Computed values

In4PBiSb2 (R3m) was studied in r2SCAN, where its atomic volume equals 33.5 Å3/atom.

Within HSE06, Nb3Fe (Fm-3m) (remark: doubtful: a missing or small moment may come from starting with too little spin, or none) is found to have an atomic volume of 15.7 Å3/atom.

cubic perovskite CdCsCl3 was studied in PBEsol, where its atomic volume equals 28.1 Å3/atom. As measured, it has a volume of 28.12 Å³/atom (diffraction).

Ti3WSi2Ge2 (Pmmm) was studied in PBEsol, where its atomic volume equals 14.8 Å3/atom.

Within WC, C11b MoGe2 (under uniaxial strain of -3.6% in the [100] direction) is found to have an atomic volume of 14.9 Å3/atom. When unstrained MoGe2 (Pnma) is measured, the volume is 15.65 Å³/atom (diffraction).

TlPd7 (I4/mmm) was studied in r²SCAN+SOC, where its atomic volume equals 15.7 Å3/atom.

Within PBEsol, ZnBa3N2O (P4/mmm) is found to have an atomic volume of 21.6 Å3/atom.

ZnCuRu2 (P4mm) was studied in PET-MAD-S 1.6 (machine-learned potential), where its atomic volume equals 13.1 Å3/atom.

Within r2SCAN, Mo6NbTaTi4 (Cm) is found to have an atomic volume of 16.2 Å3/atom.

GaAl2Zn6V3 (C2/m) (at a pressure of 8 GPa) was studied in PET-OMAD-S (machine-learned potential), where its atomic volume equals 12.8 Å3/atom.

Nb2AlLuO8 (Cm) was studied in SevenNet-l3i5 (machine-learned potential), where its atomic volume equals 13.8 Å3/atom.

BiNbO4 (Cmc21) (+2.25% uniaxial strain along [010]) was studied in HISS, where its atomic volume equals 14.0 Å3/atom. Experiment gives unstrained BiNbO4 (P-1) a volume of 13.55 Å³/atom (diffraction).

Within PBEsol, YScZr (I4mm) is found to have an atomic volume of 25.2 Å3/atom.

Within r²SCAN0, NaSbW2O8 (I-4) is found to have an atomic volume of 12.6 Å3/atom.

InScY2N4 (P4/mmm) was studied in vdW-DF3-opt1, where its atomic volume equals 13.3 Å3/atom.

Within r²SCAN+D4+SOC, BaAl2Se2Te2 (Cccm) (+2% uniaxial strain along [100]) is found to have an atomic volume of 32.7 Å3/atom.

AgRbBr2 (R-3m) was studied in PET-OMat-S (machine-learned potential), where its atomic volume equals 32.4 Å3/atom.

Within HISS, AlLaCa2N (P4/mmm) is found to have an atomic volume of 24.7 Å3/atom.

K3Sc3Se2STe3 (Cm) (+1.6% uniaxial strain along [100]) was studied in r2SCAN, where its atomic volume equals 28.9 Å3/atom.

SrCa3Ge4 (Cm) (-2% uniaxial strain along [100]) was studied in r2SCAN, where its atomic volume equals 25.4 Å3/atom.

CuAlF6 (R-3) was studied in HSE06, where its atomic volume equals 11.1 Å3/atom.

Within AM05, Zn3Sr2BaO6 (C2) is found to have an atomic volume of 15.7 Å3/atom.

PdPtTi2 (Cmmm) was studied in PBEsol, where its atomic volume equals 14.9 Å3/atom.

Within HSE06, Zn2Eu3Ba (P4mm) is found to have an atomic volume of 37.6 Å3/atom.